{"compound": "Cd₄SSeTe₂", "space_group": "R3̄m", "system": "at 1.5 GPa", "method": "HSE06", "calculated electronic band gap [eV]": 0.00}
{"compound": "scandium gallium nitride (Sc₆Ga₂N)", "space_group": "Fm3̄m", "method": "LDA", "calculated electronic band gap [eV]": 0.00}
{"compound": "intermetallic CuAgIn", "space_group": "Cc", "method": "BLYP", "calculated electronic band gap [eV]": 0.00}
{"compound": "PbSiO4", "space_group": "P2/c", "method": "TASK", "calculated electronic band gap [eV]": 1.67}
{"compound": "mercury aluminum gallium selenide (Hg₂AlGa₃Se₄)", "space_group": "Cm", "method": "HSE06", "remark": "doubtful: the cells may differ in a second way, such as a distortion that only some of them made, so their differences needn't come from the stated change", "calculated electronic band gap [eV]": 1.88}
{"compound": "barium lutetium oxide (Ba₃Lu₄O₉)", "space_group": "R3", "method": "HSE06", "calculated electronic band gap [eV]": 5.00, "lab value": "band gap 5.64 eV (powder, diffuse reflectance)"}
{"compound": "Cd₂ZnSeTe₂", "space_group": "Cmc2₁", "method": "r2SCAN", "calculated electronic band gap [eV]": 1.30}
{"compound": "ordered Sc₀.₂₅Al₀.₇₅N", "space_group": "R3m", "system": "+1.5% biaxial strain in the (0001) plane", "method": "HSEsol", "calculated electronic band gap [eV]": 4.11}
{"compound": "yttrium indium gallium nitride (YInGa₂N₄)", "space_group": "I4̄", "method": "DD-r2SCANH", "calculated electronic band gap [eV]": 2.71}
{"compound": "intermetallic CaAuHg₃", "space_group": "I4mm", "system": "on the lattice of CaAuZn3", "method": "LDA", "calculated electronic band gap [eV]": 0.00}
{"compound": "intermetallic Ta₂NbRu", "space_group": "Fm3̄m", "method": "PBEsol+DMFT", "calculated electronic band gap [eV]": 0.00}
{"compound": "B₄PAsSb₂", "space_group": "R3m", "system": "+1% uniaxial strain along [11-20]", "method": "DSH", "calculated electronic band gap [eV]": 0.98}
{"compound": "magnesium zinc nitride (Mg₂ZnN₂)", "space_group": "I4/mmm", "system": "-1.2% biaxial strain in the (100) plane", "method": "vdW-DF-cx", "calculated electronic band gap [eV]": 0.25}
{"compound": "strontium lanthanum oxide (SrLaO₄)", "space_group": "Cm", "system": "+0.75% biaxial strain in the (100) plane", "method": "SOGGA", "calculated electronic band gap [eV]": 0.00}
{"compound": "silver manganese indium telluride (AgMnInTe₃)", "space_group": "P1", "system": "+3% biaxial strain in the (100) plane", "method": "r2SCANh", "calculated electronic band gap [eV]": 1.24}
{"compound": "beryllium cadmium sulfide (BeCd₃S₄)", "space_group": "P4̄3m", "system": "on the lattice of BeZn3S4", "method": "GLLB-SC", "calculated electronic band gap [eV]": 3.78}
{"compound": "calcium palladium aluminum silicide (CaPdAlSi₂)", "space_group": "I4̄m2", "system": "+2.4% biaxial strain in the (100) plane", "method": "HSE06", "calculated electronic band gap [eV]": 0.00}
{"compound": "lanthanum cobalt boride (LaCo₂B₂)", "space_group": "I4/mmm", "system": "-3% biaxial strain in the (001) plane", "method": "HSE06", "calculated electronic band gap [eV]": 0.00, "lab value": "unstrained LaCo2B2 (I4/mmm): band gap 0 eV (metallic, no gap)"}
{"compound": "LaAgSi", "space_group": "I41md", "method": "mBEEF", "calculated electronic band gap [eV]": 0.00}
{"compound": "Ga₂Al₃P₃As₂", "space_group": "R3m", "system": "+1% biaxial strain in the (0001) plane", "method": "HSE06", "calculated electronic band gap [eV]": 1.99}
{"compound": "rubidium gold carbide (RbAuC₂)", "space_group": "P4/mmm", "method": "r2SCAN", "calculated electronic band gap [eV]": 2.23}
{"compound": "Au₃AsTe₄", "space_group": "I4̄2m", "method": "HSE06", "calculated electronic band gap [eV]": 0.00}
{"compound": "hexagonal diamond Si", "space_group": "P63/mmc", "system": "+3% biaxial strain in the (10-10) plane", "method": "r2SCAN", "calculated electronic band gap [eV]": 0.29, "lab value": "unstrained Si (4-layer polytype, P63/mmc): band gap 1.2 eV (optical transmission)"}
{"compound": "sodium tantalum nitride (NaTaN₂)", "space_group": "R3̄m", "system": "at 5 GPa", "method": "SCAN", "calculated electronic band gap [eV]": 1.50}